trigonal Ag2MnN2 (P-3m1) by SevenNet-l3i5 (machine-learned potential) => formation enthalpy 0.30 eV atom⁻¹
cubic BAs (F-43m) by DFT (PBE) => VRH shear modulus G 125.5 GPa, Hill Young's modulus E_H 286.2 GPa, second-order elastic constant C11 267.6 GPa, second-order elastic constant C12 65.02 GPa, second-order elastic constant C44 144.8 GPa; vs lab value: shear modulus 128 GPa (cubic), Young's modulus 388 GPa (cubic, single crystal), C11 285 GPa (zinc blende, single crystal, surface acoustic waves and picosecond ultrasonics), C12 76 GPa (single crystal, 295 K, picosecond interferometry), C44 149 GPa (zinc blende, single crystal, 300 K, picosecond ultrasonics with literature bulk modulus)
hexagonal FeGe, FM by DFT (PBEsol) => density of states N(E) averaged over approximately E_F ± 0.4 eV 0.813 states/eV per atom, spin polarization near E_F -50.92 %, maximum site-projected spin moment 1.400 Bohr magnetons; vs lab value: FeGe (P6/mmm): ordered moment 1.7 μB (for Fe, roughly)
cubic HfTa3C4 (Pm-3m), (111) plane strained biaxially by +3%, remaining dimensions unchanged by DFT (PBE) => mean nearest-neighbour (NN) spacing 2.302 Å, d_min(Hf–first shell) 2.302 Å, maximum first-shell bond length around hafnium 2.302 Å
rhombohedral Hg4SnSe4Te (R3m) by rev-vdW-DF2 => mass per unit volume 8.950 g/cc, mean nearest-neighbour (NN) spacing 2.880 Å, a 4.158 Å, length of lattice vector c 50.72 Å, average of the 3 shortest interatomic distances from the Hg site 2.852 Å
monoclinic CrCoNi2B4 (Pm), +0.75% equibiaxial strain in (001) by DFT (PBE) => maximum first-shell bond length around chromium 2.197 Å, strain component in the direction normal to (001) -0.901 %
rhombohedral Co2PtNi2 (R3m) by EAM (force field) => bulk elastic modulus 180 GPa
ZnPb2SnO5 (P3m1), -0.8% biaxial strain in the (0001) plane by rev-vdW-DF2 => E_strain 1.550 meV/atom, average in-plane stress (tensile positive) -1.830 GPa
tetragonal WTa3 (P4/mmm) by DFT (PBEsol) => average volume per atom 17.0 Å^3/atom
hexagonal Ti3P2S3 (P-62m), -0.5% equibiaxial strain in (0001) by DFT (PBE) => density of states N(E) averaged over approximately E_F ± 0.2 eV 0.294 states/eV per atom, E_strain 0.858 meV/atom, average in-plane stress (tensile positive) -1.479 GPa
SrRuO3 (Pnma), +2.4% biaxial strain in the (100) plane, other dimensions held by PET-OMat-S (machine-learned potential) => E_strain 16.10 meV/atom, average in-plane stress (tensile positive) 8.167 GPa
rhombohedral ordered Mg0.2Zn0.8S (R3m), +2% equibiaxial strain in (0001) by DFT (LDA) => strain component in the direction normal to (0001) -1.340 %